{"formula": "SrCaTe2", "sg": "P4/mmm", "case": "(110) surface, 12.9 Å film", "xc": "HSE06@PBE", "ionization potential [eV]": 5.04}
{"formula": "AlInGaSb₃", "sg": "#1", "xc": "PET-OMAD-S (machine-learned potential)", "bulk modulus [GPa]": 45}
{"formula": "Co₃Pt₂Cu₃", "sg": "#99", "xc": "WC", "remark": "doubtful: it includes the strain energy of another functional's geometry", "formation energy [eV/atom]": -0.04}
{"formula": "ZrSnS₄", "sg": "#10", "xc": "PBE+D3(BJ)", "remark": "doubtful", "shear modulus (Hill average) [GPa]": 19.87, "Young's modulus (Hill average) [GPa]": 49.90, "Poisson's ratio (Hill average)": 0.256}
{"formula": "SnBi₄Te₇", "sg": "#164", "case": "neutral Te_Bi defect (site 2 of 2), vs. pure elements, 36 atoms/cell", "xc": "rev-vdW-DF2", "formation energy [eV]": 1.27}
{"formula": "Hf2SSe2Te", "sg": "P3m1", "xc": "r²SCAN+D3(BJ)", "lattice constant a [Å]": 3.760, "lattice constant c [Å]": 12.57}
{"formula": "GeSiO4", "sg": "Cmmm", "xc": "GGA-PBE", "volume [Å³/atom]": 8.9}
{"formula": "wurtzite SiGe", "sg": "P63mc", "case": "(10-10) surface, 16.9 Å film, hydrogen-capped", "xc": "HSE06@PBE", "calculated band gap [eV]": 1.26, "expt.": "Si0.5Ge0.5 (alloy, amorphous): optical gap = 1.45 eV (film, hydrogenated a-Si,Ge:H, about 50 at.% Ge, glow discharge, Tauc plot)"}
{"formula": "CsPbCl₂Br", "sg": "#123", "xc": "HSE06@PBE", "calculated band gap [eV]": 2.17, "expt.": "CsPbCl2Br (alloy, Pnma): band gap = 2.88 eV"}
{"formula": "TaNbVN₃", "sg": "#146", "case": "Bi_Ta defect, site fraction 1/4", "xc": "LAK", "density of states within about 0.4 eV of the Fermi level [states/eV per atom]": 0.143}
{"formula": "Zn2STe", "sg": "R3m", "case": "P substituting for S, 1 in 7", "xc": "SevenNet-l3i5 (machine-learned potential)", "substitution energy [eV]": 1.00}
{"formula": "ZnIn₂S₄", "sg": "#141", "case": "Li_Zn defect, site fraction 1/4", "xc": "r2SCAN meta-GGA", "net spin moment of the cell [μB]": 1, "largest spin moment on one atom [μB]": 0.060}
{"formula": "TaNbCN", "sg": "#166", "xc": "r2SCAN meta-GGA", "density of states within about 0.2 eV of the Fermi level [states/eV per atom]": 0.261}
{"formula": "Ru₂GeSi", "sg": "#4", "xc": "GGA-PBEsol", "formation energy [eV/atom]": -0.50}
{"formula": "SrGaAl", "sg": "#187", "case": "(11-20) face, t_film = 6.6 Å", "xc": "GGA-PBEsol", "work function [eV]": 3.53}
{"formula": "body-centered cubic K", "case": "(110) face, t_film = 11.2 Å", "xc": "r2SCAN meta-GGA", "remark": "doubtful: it includes the strain energy of another functional's geometry", "surface energy [J/m2]": 0.12, "expt.": "K (bcc, Im-3m): mean surface energy = 0.149 J/m²"}
{"formula": "PdAu2", "case": "(001) film, about 12 Å thick, with Ag for the outermost Au", "xc": "revPBE", "work function [eV]": 4.13}
{"formula": "Bi2Te3", "sg": "R-3m", "case": "sheet, 3 layers", "xc": "DFT-LDA", "ionization potential [eV]": 5.19, "expt.": "Bi2Te3 (R-3m): ionisation energy = 5.3 eV (photoemission threshold)"}
{"formula": "SnSi₅C₆", "sg": "#8", "case": "neutral C_Si defect (site 5 of 5), cell size N_atoms = 24", "xc": "optB86b-vdW", "calculated widest gap near the Fermi level [eV]": 0.798, "calculated gap between filled and empty levels [eV]": 0.798}
{"formula": "fluorite-type CoSi₂", "sg": "#225", "case": "Al_Si defect, site fraction 1/16", "xc": "r²SCAN+rVV10+SOC", "density of states within about 0.4 eV of the Fermi level [states/eV per atom]": 0.368}
{"formula": "InAlO3", "sg": "Cc", "case": "(010) surface, 12.3 Å film", "xc": "GGA-PBE", "mean distance to the nearest neighbour [Å]": 1.818, "distance between the film's outermost nuclei [Å]": 11.31, "shortest distance between two atoms [Å]": 1.704}
{"formula": "PdAuCuSn₂", "sg": "#156", "xc": "r2SCAN meta-GGA", "lattice constant a [Å]": 4.471, "lattice constant c [Å]": 10.99, "density [g/cm³]": 10.55, "mean distance to the nearest neighbour [Å]": 2.648, "shortest distance between two atoms [Å]": 2.598}
{"formula": "stishovite (SiO₂)", "case": "neutral Oᵢ defect, 24-atom supercell, Si-rich conditions", "xc": "MACE-MPA-0 (machine-learned potential)", "formation energy [eV]": 9.54}
{"formula": "Na₄SSe", "sg": "#123", "case": "(101) face, t_film = 15.3 Å", "xc": "AM05", "electron affinity [eV]": 1.33}